First-principles data

We ran PET-OMAD-S (machine-learned potential) on MoSe4Zn in No. 13 and found that its cell volume per atom is 22 Å3/atom.

When UPtSn in P-62m (+1.5% uniaxial strain along [1-100]) is calculated with PET-OMat-S (machine-learned potential), the cell volume per atom is 22 Å3/atom. When unstrained UPtSn (F-43m) is measured, the volume is 24.14 Å³/atom (diffraction).